Calculated properties

- MoC2 (P6/mmm), on the lattice of MoB2: WC density of states within about 0.2 eV of the Fermi level 0.695 states/eV per atom, mean Fermi velocity 6.005 10⁵ m/s
- KZrTe2 (R3m): r2SCAN bulk modulus 37 GPa
- RaMoF₆ (No. 166): revM06 magnetic moment 0.2 μB/atom
- C14H8AuBi6O2 (P-1), at 3 GPa: TM density of states within about 0.4 eV of the Fermi level 0.128 states/eV per atom
- CaMgAg3AuIn2 (Cm): PBEsol volume 20 Å³/atom
- alpha-WO₃ (No. 130), +1.5% uniaxial strain along [001], other dimensions held: PBEsol (remark: doubtful) electron effective mass 0.26 m_e [experimental value: unstrained WO3 (P21/c): electron mass 0.9 m_e (298 K, approximate value)]
- Ti₄C₃O (No. 65): r2SCAN formation energy -1.5 eV/atom
- PdCo3 (P63/mmc), spins parallel: r2SCAN computed band gap 0.0 eV
- Hf₅Zr₃N₈ (No. 10), -2.25% biaxial strain in the (001) plane: r2SCAN density of states within about 0.4 eV of the Fermi level 0.271 states/eV per atom, energy relative to the unstrained cell 19.29 meV/atom, mean in-plane stress, positive in tension -11.81 GPa
- Co2CuAl (P4/mmm): PET-OMat-S (machine-learned potential) (remark: without LO-TO splitting) highest zone-center phonon 350 cm-1
- ZrO₂ (No. 62), at 1.5 GPa: HSE06@PBE computed band gap 6.2 eV [experimental value: ZrO2 (phase not stated): band gap 5.8 eV (gate oxide)]
- CsSnBiBr₆ (No. 149): vdW-DF-cx electron effective mass 0.72 m_e
- Sr3NiN2O (P4/mmm), -0.75% biaxial strain in the (001) plane: r2SCAN volume 18 Å³/atom
- Y3Co3Sn (Cmcm): AM05 density of states within about 0.4 eV of the Fermi level 1.004 states/eV per atom, spin polarisation near the Fermi level -8.72 %, largest spin moment on one atom 0.456 μB
- FeCo₅Al₄ (No. 123), at 10 GPa: PET-OMat-S (machine-learned potential) volume 11 Å³/atom
- SrCaMgGa₇ (No. 115): r2SCAN (remark: doubtful) density of states within about 0.4 eV of the Fermi level 0.211 states/eV per atom
- Cd₄HgSe₂Te₃ (No. 160), +1.2% uniaxial strain along [11-20]: Stillinger-Weber (force field) energy relative to the unstrained cell 0.823 meV/atom, uniaxial stress, positive in tension 0.696 GPa
- LiC₂S₂ (No. 12): BLYP+D3 lowest optical phonon at the zone centre (negative if imaginary) 62.43 cm⁻¹
- CoNi2Cu3Al6 (Pm): LDA computed band gap 0.0 eV
- Cd2HgS3 (I4/mmm): PBEsol computed band gap 0.0 eV
- Ba₂ZnO₃ (No. 164): rigid-ion Morse (force field) (remark: doubtful: it relaxed to a cell whose proportions differ from the given one's by over 8%) volume 16 Å³/atom [experimental value: Ba2ZnO3 (C2/c): volume 17.36 Å³/atom (diffraction)]
- MgCd2Sn2Se5 (R3m), R3m order with 20% unlike pairs: PBEsol volume 24 Å³/atom
- Nb₄Ru₅Al (No. 123): PBEsol volume 15 Å³/atom
- Al₅As₄Sb (No. 82): PBEsol (remark: without LO-TO splitting) highest zone-center phonon 347 cm-1